Calculated properties

[HSE] Al₂NiRu₄W (space group R3̄m), -2.4% biaxial strain parallel to (101̄0): V/N = 12.9 Å^3/atom
[r²SCAN] kesterite ZnAg₂SiS₄, -4.5% biaxial strain parallel to (001): E_strained − E_unstrained = 18.76 meV atom⁻¹, average in-plane stress (σ_xx + σ_yy)/2 (tensile > 0) = -3.288 GPa
[DFT-LDA] FeMnS₂ (space group P4̄m2), -1% biaxial strain parallel to (001) (remark: not the ground state; doubtful): V/N = 15.2 Å^3/atom
[GGA-PBEsol] Sn3Ge12Si (space group R3m): frequency of the lowest Γ-point optical mode (negative values denote imaginary frequencies) = 27.63 cm-1
[GGA-PBEsol] Ni₂Cu₆Ta (space group C2/m): near-Fermi-level density of states (DOS, window half-width ≈ 0.2 eV) = 0.397 states/eV per atom
[HSE] LuYH₂O₂S₂ (space group Pm), (001) biaxial strain, ε_∥ = +2.4%, ε_⊥ = 0: calculated E_g = 3.85 eV
[M06-HF] HfSi3C4 (space group Amm2), Imm2 order with 42% unlike pairs: threshold energy for strong absorption (10 per micrometer) = 7.591 eV, 589 nm reflectivity = 15.82 %, refractive index n (λ = 589 nm) = 2.321, k at 589 nm = 0.000, refractive index n (λ = 193 nm) = 2.732, k at 193 nm = 0.000
[r²SCAN] Ag₃ZnCu₂Y₆ (space group I4mm): near-Fermi-level density of states (DOS, window half-width ≈ 0.4 eV) = 0.692 states/eV per atom, VRH shear modulus G = 30.26 GPa, modulus of elasticity (Hill average) = 79.56 GPa, c11 = 115.3 GPa, c12 = 43.43 GPa, c13 = 55.29 GPa
[HSE06+D3] CO2 (space group Pbcn), at 1.5 GPa: V/N = 13.5 Å^3/atom [measured: CO2 (Pa-3) at ambient pressure: volume = 14.82 Å³/atom (150 K, diffraction)]
[DFT-LDA] CaAg₂SiS₄ (space group Pmn2₁), +3% biaxial strain parallel to (001): V/N = 21.9 Å^3/atom
[HSE06+D3(BJ)] NbZrHf₂S₈ (space group P3m1) (remark: doubtful: it includes the strain energy of another functional's geometry): formation energy per atom = -1.65 eV per atom
[r²SCAN] titanium monoselenide (space group Pnma), -3.6% biaxial strain parallel to (001): near-Fermi-level density of states (DOS, window half-width ≈ 0.2 eV) = 0.482 states/eV per atom, E_strained − E_unstrained = 30.55 meV atom⁻¹, average in-plane stress (σ_xx + σ_yy)/2 (tensile > 0) = -7.718 GPa
[HSE] Ag₂GeSiTe₄ (space group Aem2): calculated E_g = 0.76 eV
[r²SCAN] Co₂₁Mn₂B₆ (space group Fm3̄m), (001) biaxial strain, ε_∥ = +1.5%, ε_⊥ = 0 (remark: doubtful): E_strained − E_unstrained = 6.220 meV atom⁻¹, average in-plane stress (σ_xx + σ_yy)/2 (tensile > 0) = 6.787 GPa
[DFT-LDA] Cl (space group Cmce): calculated E_g = 1.55 eV
[r²SCAN] Zr₃HfO₈ (space group P1), +1.5% biaxial strain parallel to (001): V/N = 11.5 Å^3/atom
[PBEsol+SOC] Be8HfTa3 (space group Fmmm): near-Fermi-level density of states (DOS, window half-width ≈ 0.4 eV) = 0.365 states/eV per atom
[MS2] GaMnInF₆ (space group P312): reciprocal of the direction-averaged inverse hole effective mass = 2.796 m0, largest atomic spin magnetic moment = 4.496 Bohr magnetons
[GGA-PBEsol] Hg₃S₂Se (space group P4̄m2), ordering with P4̄m2 symmetry, 22% of pairs unlike: V/N = 26.6 Å^3/atom
[v2-sregTM] PdBaSiGe₂ (space group I4mm), +2.25% biaxial strain parallel to (001): near-Fermi-level density of states (DOS, window half-width ≈ 0.2 eV) = 0.400 states/eV per atom
[GGA-PBEsol] triiron boride (space group I4̄2m): frequency of the lowest Γ-point optical mode (negative values denote imaginary frequencies) = 62.28 cm-1
[r²SCAN] TaMnAu6 (space group C2/m): longitudinal wave velocity of the polycrystalline aggregate = 3.543 km s⁻¹, speed of sound (shear waves, polycrystal) = 1.506 km s⁻¹, Debye temperature from elastic constants = 196.6 K
[rVV10] SiMnSe₄ (space group C2/m), using the TiMnSe₄ cell parameters: K_0 = 32 GPa
[MACE-MPA-0 (machine-learned potential)] Al₅NiPt₂Co₂ (space group Amm2), [010] axis strained uniaxially by -1.2%: E_strained − E_unstrained = 0.663 meV atom⁻¹, uniaxial stress (+ tensile, − compressive) = -1.276 GPa
[GGA-PBEsol] GaScGe (space group Cmcm): frequency of the lowest Γ-point optical mode (negative values denote imaginary frequencies) = 85.13 cm-1
[GGA-PBEsol] Tl2S5 (space group C2/m): calculated E_g = 0.21 eV [measured: Tl2S5 (phase not stated): band gap = 1.5 eV]
[GGA-PBEsol] Ga₃PtCo₂ (space group P4/mmm), using the Ru₂PtGa₃ cell parameters: near-Fermi-level density of states (DOS, window half-width ≈ 0.2 eV) = 0.493 states/eV per atom, spin polarization near the Fermi level = 22.39 %, largest atomic spin magnetic moment = 0.648 Bohr magnetons
[PET-OMat-S (machine-learned potential)] CaLaIrCo (space group Amm2): frequency of the lowest Γ-point optical mode (negative values denote imaginary frequencies) = 57.41 cm-1
[HSE] Si₃C₂Sn (space group P3m1), +0.75% biaxial strain parallel to (0001): calculated E_g = 0.00 eV
[GGA-PBEsol] RbFeF6 (space group R-3m), spins parallel: largest atomic spin magnetic moment = 2.300 Bohr magnetons
[r2SCAN+D3(BJ)] C₁₀H₆Cl₂N₂S₂ (space group P1̄), at p = 1 GPa (remark: doubtful): reciprocal of the direction-averaged inverse hole effective mass = 4.580 m0
[LDA (VWN)] W3ZrS8 (space group P-6m2): near-Fermi-level density of states (DOS, window half-width ≈ 0.4 eV) = 0.145 states/eV per atom